First-principles data

[PET-MAD-S 1.6 (machine-learned potential)] monoclinic InHg2NaS4 (Cm): ΔE_f = -0.62 eV/atom
[r2SCAN] trigonal ULi4Cs2O6 (P-3m1): m_h* (harmonic average over directions) = 1.512 m_e
[BLYP] cubic AlRu2Nb (Fm-3m): volume per atom = 15.4 Å3/atom [lab value: volume 14.43 Å³/atom (diffraction)]
[PBEsol+SOC] cubic IrV7 (Im-3m): density of electronic states g(E) within roughly 0.2 eV on either side of the Fermi level = 1.212 states/eV per atom
[PBEsol] rhombohedral PbMgSSe (R3m): Debye characteristic temperature from elastic data = 267.7 K
[r2SCAN] ScGe3O6H3 (R3m), at 1.5 GPa: CBM effective mass = 0.80 m_e
[PBEsol] hexagonal In3Mn2Y3 (P-62m): total magnetic moment per atom = 0.74 Bohr magnetons per atom
[r2SCAN] orthorhombic Mg6Ba2Si2Ge (Ima2): ΔE_f = -0.32 eV/atom
[HSE06] CsScH2P2O8 (P21/c), +1.5% uniaxial strain along [100] (remark: doubtful): m_h* (harmonic average over directions) = 3.154 m_e
[r2SCAN] monoclinic CdSn5Te6 (C2/m), +1% uniaxial strain along [010]: d_max from Te to its first coordination shell = 3.226 Å, mean transverse normal strain = -0.313 %
[HSE06+BSE] rhombohedral PbNiH6 (R-3m), +1.2% biaxial strain in the (10-10) plane: n_BSE(589 nm) = 3.351
[rMS-RPBEl] full-Heusler GaCo2Zr: total magnetic moment per atom = 0.25 Bohr magnetons per atom
[PBEsol+DMFT] tetragonal Nb2TiSi2 (P4/mbm), -2.25% biaxial strain in the (001) plane: largest persistent d-electron local moment in the paramagnet = 0.049 μ_B, maximum instantaneous local moment of a d shell = 1.714 μ_B, m*/m_band = 1.108
[HSE06] cubic LaOH (F-43m): CBM effective mass = 0.75 m_e
[Stillinger-Weber (force field)] orthorhombic HgCd5STe5 (Pmm2): bulk modulus B_0 = 45 GPa
[PBEsol] rhombohedral BiIn2Cu (R3m), -1.2% biaxial strain in the (0001) plane: density of electronic states g(E) within roughly 0.2 eV on either side of the Fermi level = 0.430 states/eV per atom, mean carrier speed at the Fermi energy = 9.172 10⁵ m/s, avg. in-plane stress (+ = tension) = -0.706 GPa